Computed values

* Sn2SiGeO8 (I-4m2): r²SCAN (remark: without LO-TO splitting) maximum zone-center phonon frequency (no LO-TO splitting) 970 cm^-1
* Nb$_2$Ru (I4/mmm): HSEsol (remark: without LO-TO splitting) maximum zone-center phonon frequency (no LO-TO splitting) 282 cm^-1
* Pb$_2$ZnI$_6$ (P$\bar{3}$1m), cell parameters taken from Pb$_2$CdI$_6$: r2SCAN+D3(BJ) (remark: without LO-TO splitting) maximum zone-center phonon frequency (no LO-TO splitting) 123 cm^-1
* HfMo3S5Te3 (P3m1): HSE06+D3(BJ) (remark: without LO-TO splitting) maximum zone-center phonon frequency (no LO-TO splitting) 472 cm^-1
* AlVO$_4$ (F$\bar{4}$3m): r²SCAN (remark: without LO-TO splitting) maximum zone-center phonon frequency (no LO-TO splitting) 1055 cm^-1
* BaTiAs$_2$O$_8$ (P$\bar{3}$m1): HSE (remark: without LO-TO splitting) maximum zone-center phonon frequency (no LO-TO splitting) 1029 cm^-1
* 4H-SnS$_2$ (P6$_3$mc): rVV10 (remark: without LO-TO splitting) maximum zone-center phonon frequency (no LO-TO splitting) 330 cm^-1 [measured: SnS2 (P-3m1): highest zone-centre phonon 339 cm⁻¹ (single crystal, room-temperature far-infrared reflectivity)]
* ordered Zr$_{0.5}$Ti$_{0.5}$Se$_2$ (C2/m): r2SCAN+rVV10 (remark: without LO-TO splitting) maximum zone-center phonon frequency (no LO-TO splitting) 281 cm^-1
* SnPbGe$_2$ (Pmc2$_1$): GGA-PBEsol (remark: without LO-TO splitting) maximum zone-center phonon frequency (no LO-TO splitting) 220 cm^-1
* GaNbO$_4$ (P2$_1$2$_1$2): r²SCAN (remark: without LO-TO splitting) maximum zone-center phonon frequency (no LO-TO splitting) 831 cm^-1
* SrAgO$_2$ (P4/mmm), [001] axis strained uniaxially by -0.8%: r²SCAN (remark: without LO-TO splitting) maximum zone-center phonon frequency (no LO-TO splitting) 559 cm^-1
* Sc$_4$SnO$_8$ (C2/m): GGA-PBEsol (remark: without LO-TO splitting) maximum zone-center phonon frequency (no LO-TO splitting) 677 cm^-1
* Au$_2$PSe$_4$ (I$\bar{4}$2m): GGA-PBEsol (remark: without LO-TO splitting) maximum zone-center phonon frequency (no LO-TO splitting) 370 cm^-1
* Al$_6$As$_5$Sb (C222), at a pressure of 1 GPa: GGA-PBEsol (remark: without LO-TO splitting) maximum zone-center phonon frequency (no LO-TO splitting) 380 cm^-1
* rhombohedral Sb (R-3m), +1% biaxial strain in the (11-20) plane, other dimensions held: DFT-LDA (remark: without LO-TO splitting) maximum zone-center phonon frequency (no LO-TO splitting) 150 cm^-1 [measured: unstrained Sb (R-3m): highest zone-centre phonon 150.8 cm⁻¹ (single crystal, 290 K, femtosecond pump-probe reflectivity)]
* delafossite ScCuO$_2$ (R$\bar{3}$m): HISS (remark: without LO-TO splitting) maximum zone-center phonon frequency (no LO-TO splitting) 724 cm^-1
* SrCa2Al (P4/mmm): DFT-LDA (remark: without LO-TO splitting) maximum zone-center phonon frequency (no LO-TO splitting) 221 cm^-1
* LiScBr4 (P2/m): PET-OMAD-S+D3(BJ) (machine-learned potential) (remark: without LO-TO splitting) maximum zone-center phonon frequency (no LO-TO splitting) 332 cm^-1
* SeOF2 (Pca21), at 4 GPa: rVV10 (remark: without LO-TO splitting) maximum zone-center phonon frequency (no LO-TO splitting) 848 cm^-1
* F (R$\bar{3}$m), at a pressure of 1 GPa: HSE06+D3 (remark: without LO-TO splitting) maximum zone-center phonon frequency (no LO-TO splitting) 1104 cm^-1
* Pd$_5$Pb$_7$ (I4mm): GGA-PBEsol (remark: without LO-TO splitting) maximum zone-center phonon frequency (no LO-TO splitting) 159 cm^-1
* LaSnC (P4/nmm): GGA-PBEsol (remark: without LO-TO splitting) maximum zone-center phonon frequency (no LO-TO splitting) 491 cm^-1
* NbV3Pd8 (C2/m), on the lattice of Ta3NbPd8: r²SCAN (remark: doubtful; without LO-TO splitting) maximum zone-center phonon frequency (no LO-TO splitting) 196 cm^-1
* ordered Sr$_2$TeBr$_{0.5}$Cl$_{1.5}$ (Cm): GGA-PBEsol (remark: without LO-TO splitting) maximum zone-center phonon frequency (no LO-TO splitting) 182 cm^-1